{"compound": "infinite-layer CaCoO2", "space_group": "P4/mmm", "method": "DFT-PBE", "lattice parameter a [Å]": 3.817, "cell parameter along the c axis [Å]": 3.237, "ρ_calc [g/cc]": 4.612, "mean nearest-neighbour distance [Å]": 2.057, "shortest Ca–neighbor distance in the first coordination shell [Å]": 2.502, "maximum distance from Ca to its first-shell neighbors [Å]": 2.502}
{"compound": "monoclinic HfTi2N3", "space_group": "P21/m", "method": "PBE+SOC", "density of states within about 0.4 eV of the Fermi energy [states/eV per atom]": 0.402, "energy per atom referenced to the P2/m atomic arrangement [meV per atom]": -7.148}
{"compound": "hexagonal SnSeTe", "space_group": "P63mc", "method": "PET-OMAD-S (machine-learned potential)", "remark": "doubtful: it includes the strain energy of another functional's geometry", "formation enthalpy [eV atom⁻¹]": -0.09}
{"compound": "rutile tin dioxide", "system": "-1% biaxial strain parallel to (001)", "expt.": "unstrained SnO2 (P42/mnm): volume 11.91 Å³/atom (diffraction)", "method": "DFT-PBE", "V/N [Å³ per atom]": 12.4}